Computed values

Within HSE06+D3, CoS2 [Pa-3] is found to have a magnetic moment of 0.33 μB/atom. In experiments on it, the saturation moment per atom is 0.3 μB (cubic pyrite).